NbI4 (space group Cc) / r2SCAN+rVV10 / density 5.59 g/cm³ / energy above competing phases 41 meV/atom / cohesive energy 3.05 eV/atom; vs expt.: NbI4 (Cmc21): density = 5.6 g/cm³
trigonal Co2RhO6 (cobalt rhodium oxide) (space group P-31m, #162) / r2SCAN / largest atomic moment 0.89 μB / magnetisation 0.12 T / size of the spin polarisation at Fermi level 99 % / lead of parallel spins over the best other order -22 meV per magnetic atom
FeSnF6 (space group R-3) / PBE / volume 15.3 Å³/atom; vs expt.: volume = 14.09 Å³/atom (diffraction)
tetragonal intermetallic LiRhPtAl4 (space group P4/mmm, #123) / PBE / net magnetic moment 0.00 μB/atom
hexagonal Cr3OsH2 (chromium osmium hydride) (space group P-6m2, #187) / PBE / bulk modulus 279 GPa
La4O4S3 (space group Amm2) / vdW-DF-cx / formation energy -3.00 eV/atom
Cs3NaPb4 (space group Cmcm) / r2SCAN with spin-orbit coupling / band gap with spin-orbit coupling in r2SCAN 0.71 eV
Cs2BrCl (space group R-3m) / HSE06 / theoretical band gap 5.76 eV